First-principles data

Task: estimate the r²SCAN, at 300 K with vibrations result for hexagonal FeInO3 [P63/mmc].
Answer: equilibrium volume at 300 K (r2SCAN + phonons) 11.85 Å³/atom
In experiments on FeInO3 (P63/mmc), the volume is 11.67 Å³/atom (296 K, diffraction).

Q: What does r²SCAN give for FeGa2Mn [Fm-3m] (without spin polarization)?
A: The cell volume per atom is 11.9 Å³/atom.

Q: What does r²SCAN give for RuV8 [I4/mmm]?
A: The net magnetic moment μ is 0.00 μB per atom.

Task: estimate the r²SCAN result for FeIrO6Sr [P312].
Answer: highest Γ-point phonon frequency without LO–TO splitting 687 1/cm, strength of the most intense infrared absorption line normalised to the summed strength of all lines 48 %, IIR of the most intense line 5021 km/mol per formula unit, total integrated infrared absorption intensity per unit volume 89.10 km/mol per Å³ and frequency ω of the phonon with the highest infrared intensity 502 1/cm

Task: estimate the HSE result for AsCd2Sb3Sn2 [C2].
Answer: calculated direct band gap 0.16 eV and calculated Eg^SOC 0.00 eV

Q: What does r²SCAN, with independent particles give for BaLi9Zn3 [C2/m]?
A: The k_film(365 nm) is 2.04 and the n_film(365 nm) is 0.96.

Q: What does r²SCAN give for IrO6W [P21/c]?
A: The highest magnetic moment on any atom is 0.62 μ_B, the spontaneous magnetization is 0.00 T, the spin polarization ratio at the Fermi energy (absolute value) is 0.00 % and the FM stabilisation energy against the most favourable competing order is -84 meV per magnetic atom.

Task: estimate the r²SCAN+rVV10 result for the (001) surface of SbAsSe3 [Pnma].
Answer: γ_surf 0.20 J m⁻²

Task: estimate the r²SCAN result for a (10-15)-oriented surface of Al3B10Mg2 [P6/mmm].
Answer: γ_surf 2.08 J m⁻²

Q: What does r²SCAN give for InTlZr2 [P4/mmm]?
A: The cell volume per atom is 22.2 Å³/atom.

Q: What does PBEsol, with the gap widened to HSE06's give for Cd2SiS4 [I-4] (carriers: both)?
A: The electronic dielectric constant with a scissor shift to the HSE06 band gap is 5.2 and the total (electronic + ionic) dielectric constant with the gap shifted to that of HSE06 is 8.7.

Task: estimate the Boltzmann equation in the hybrid HSE06 result for HgTe [F-43m] (temperature: 300) (remark: without scattering by electrons).
Answer: direction-averaged lattice thermal conductivity κ_lat at 300 K from the HSE06 phonon BTE 2.37 W/mK, min. principal κL (300 K, BTE, HSE06) 2.37 W/mK and HSE06 Boltzmann-transport lattice thermal conductivity anisotropy (highest/lowest direction) at 300 K 1.00
Experimentally, it has a thermal conductivity of 2 W/(m K) (298 K, undoped).

Q: What does r²SCAN+rVV10 give for Ba2O3Sr [Immm]?
A: The cell volume per atom is 19.6 Å³/atom.

Q: What does Meep, on r²SCAN with the gap of HSE06 give for MoO12P3Ti [Cc] (gap: HSE06, wavelength: 1266, pitch: 570, height: 632)?
A: The flat-lens zone efficiency at λ = 1266 nm is 22.2 %.

Task: estimate the r²SCAN result for a (10-10)-oriented surface of κ-CoHf9W4 (without spin polarization).
Answer: γ_surf 2.28 J m⁻²

Q: What does HSEsol give for AlAs2Na3 [Ibam]?
A: The calculated electronic band gap is 1.62 eV.

Task: estimate the r²SCAN result for the (100) surface of YScO3 [Pnma].
Answer: γ_surf 1.43 J m⁻²

Task: estimate the HSE result for LiORb [Pnma].
Answer: maximum phonon frequency ω_max at Γ (HSE06, no NAC) 677 1/cm, Raman scattering efficiency of the strongest peak above 50 cm⁻¹ (HSE06) 22.7 10⁻⁹ per cm and steradian, HSE06 differential Raman cross section per unit volume summed over all non-LO lines above 50 cm⁻¹ 72.9 10⁻⁹ per cm and steradian, area of the most intense Raman band as a percentage of the total spectral area (HSE06) 31 % and wavenumber of the most intense Raman band calculated with HSE06 523 1/cm

Q: What does r²SCAN give for La3HgO2 [C2/m]?
A: The compression modulus is 43 GPa.

Q: What does r²SCAN give for a (0001)-oriented surface of LiRu2Sc3 [P-3m1]?
A: The vacuum work function is 2.87 eV.

Task: estimate the phonons alone in r²SCAN, at 300 K result for As4La5S [I4/m] (spin-orbit: if heavy).
Answer: phonon contribution to the electrical resistivity at 300 K 27.24 μΩ-cm and r2SCAN electron mean free path at 300 K, including any spin-orbit correction 13.4 nm

Q: What does Boltzmann equation in r²SCAN, with In's mass set to 31 give for InVO4 [Cmcm] (temperature: 300, mass of: In, mass: 31.0)?
A: The share of κ_lat due to interband phonon tunnelling at 300 K (r2SCAN, Boltzmann equation, mass substitution on one element) is 2.49 %, the relative weight of four-phonon processes in the scattering of heat-conducting phonons at 300 K after changing the mass of one atomic species (r2SCAN Boltzmann transport) is 6.9 %, the mean free path above which phonons carry half of the heat at 300 K (Boltzmann transport equation, r²SCAN, altered mass for one element) is 41.6 nm, the BTE-calculated LTC along the a axis at 300 K using r2SCAN with one element assigned a different mass is 17.91 W/mK, the κL along b at 300 K (r2SCAN, phonon BTE, modified mass for one element) is 12.21 W/mK and the r²SCAN Boltzmann transport lattice thermal conductivity κ_lat along c at 300 K with an artificial mass for one element is 13.95 W/mK.

Q: What does r²SCAN give for the (2-1-11) surface of SrBi2O6 [P-31m]?
A: The γ_surf is 0.82 J m⁻².

Task: estimate the HSE06+D3 result for H2I3O9Rb [P1].
Answer: formation energy from the elements -0.63 eV atom⁻¹

Task: estimate the r²SCAN result for CuMg2O8V2 [P21/c].
Answer: formation energy from the elements -2.46 eV atom⁻¹

Task: estimate the r²SCAN+rVV10 result for AgHfRbTe3 [P21/m].
Answer: largest principal value of the r2SCAN BTE lattice thermal conductivity tensor at 300 K 1.64 W/mK

Q: What does r²SCAN give for Zr3GeO8 [I-42m]?
A: The largest principal value of the r2SCAN BTE lattice thermal conductivity tensor at 300 K is 4.92 W/mK.

Q: What does r²SCAN+U give for GaNbI8 [Cmcm]?
A: The formation energy from the elements is -0.56 eV atom⁻¹.

Task: estimate the r²SCAN+rVV10 result for BrCaCl2Rb [P4mm].
Answer: net magnetic moment μ 0.00 μB per atom

Q: What does r²SCAN, with independent particles give for V3Zn [Cmmm]?
A: The k_film(248 nm) is 2.98 and the n_film(248 nm) is 1.38.

Task: estimate the r²SCAN result for GaLiSi [F-43m].
Answer: net magnetic moment μ 0.00 μB per atom

Task: estimate the r²SCAN+U result for the (0001) surface of NiSnO3 [R-3].
Answer: γ_surf 1.00 J m⁻²